First-principles data

Formula & Symmetry & Case & observed & Functional & Remark & Result \\
\hline
Bi2Sb4SeTe8 & P3m1 & - & - & HSE06+D3 & - & lattice constant a 4.265 angstrom; unit cell dimension c 30.74 angstrom; mass per unit volume 6.874 g cm⁻³; mean nearest-neighbor separation 3.006 angstrom; minimum first-shell coordination distance d$_{min}$ of Bi 3.030 angstrom; longest Bi bond length in the first coordination shell 3.218 angstrom \\
trigonal Ba$_3$SrFe$_2$Se$_9$ & P3m1 & - & - & r2SCAN & not the ground state & lattice constant a 6.830 angstrom; unit cell dimension c 10.99 angstrom; mass per unit volume 4.947 g cm⁻³; mean nearest-neighbor separation 2.692 angstrom; minimum first-shell coordination distance d$_{min}$ of Ba 3.284 angstrom; longest Ba bond length in the first coordination shell 3.674 angstrom \\
Nb7Ge & I4/mmm & -3% uniaxial strain along [110] & - & r2SCAN & - & lattice constant a 4.614 angstrom; unit cell dimension c 13.22 angstrom; mass per unit volume 8.536 g cm⁻³; mean nearest-neighbor separation 2.822 angstrom; minimum first-shell coordination distance d$_{min}$ of Ge 2.848 angstrom; longest Ge bond length in the first coordination shell 2.848 angstrom \\
Pt2CoPdNi4Si4 & Fmm2 & - & - & r2SCAN & - & lattice constant a 6.985 angstrom; b-axis length 7.003 angstrom; unit cell dimension c 12.00 angstrom; mass per unit volume 10.21 g cm⁻³; mean nearest-neighbor separation 2.295 angstrom \\
In3As2Sb & Immm & +1% biaxial strain in the (001) plane & - & r2SCAN & - & lattice constant a 4.073 angstrom; b-axis length 5.909 angstrom; unit cell dimension c 12.46 angstrom; mass per unit volume 6.821 g cm⁻³; mean nearest-neighbor separation 2.831 angstrom; minimum first-shell coordination distance d$_{min}$ of As 2.784 angstrom \\
triclinic C$_6$H$_{22}$Br$_4$N$_2$Sn & P$\bar{1}$ & pressure: 1 GPa & - & r2SCAN+D3(BJ) & - & lattice constant a 6.595 angstrom; b-axis length 7.418 angstrom; unit cell dimension c 8.114 angstrom; mass per unit volume 2.500 g cm⁻³; mean nearest-neighbor separation 1.244 angstrom; minimum first-shell coordination distance d$_{min}$ of N 1.033 angstrom \\
monoclinic La$_2$Sc$_4$As$_2$S & Cm & biaxial ε$_∥$ = -0.8%, (001) plane & - & r2SCAN & - & lattice constant a 12.33 angstrom; b-axis length 3.838 angstrom; unit cell dimension c 9.134 angstrom; mass per unit volume 4.920 g cm⁻³; mean nearest-neighbor separation 2.716 angstrom; minimum first-shell coordination distance d$_{min}$ of Sc 2.539 angstrom \\
La3Cu3Sb4 & I-43d & at 4 GPa & La3Cu3Sb4 (I-43d) at ambient pressure: a = 9.83 Å & PBEsol & - & lattice constant a 9.601 angstrom; mass per unit volume 8.215 g cm⁻³; mean nearest-neighbor separation 2.754 angstrom; minimum first-shell coordination distance d$_{min}$ of Cu 2.675 angstrom; longest Cu bond length in the first coordination shell 2.940 angstrom; relative volume variation -4.447 % \\